crystal  space group  case  theory  remark  computed min. direct gap [eV]  lab value
FeAsS  P21/c, No. 14  -1.5% (100) biaxial strain  HSEsol  doubtful  1.703  unstrained FeAsS (P21/c): band gap = 0.78 eV
WZ InP  -  -  HSE  -  1.121  InP (P63mc): band gap = 1.42 eV (nanostructure, 300 K, photoluminescence)
K2BrI  P4/mmm  -  GGA-PBE  -  3.353  -
cubic SrTiO3  Pm-3m  +3% uniaxial strain along [001], other dimensions held  HSE  -  3.550  unstrained SrTiO3 (cubic perovskite, Pm-3m): smallest direct gap = 3.77 eV (single crystal, 300 K, spectroscopic ellipsometry)
KMgLaMoO6  F-43m, No. 216  -  PBE0@PBE  -  4.553  -
Si2GeN4  P21/m, No. 11  -  GGA-PBE  -  4.054  -
CdZn3Se4  Pm  -  PBE0@PBE  -  2.794  CdZn3Se4 (alloy, F-43m): band gap = 2.46 eV (film, 15 K, photoluminescence)
SnTiO3  Imma, No. 74  -  HSE  -  1.542  -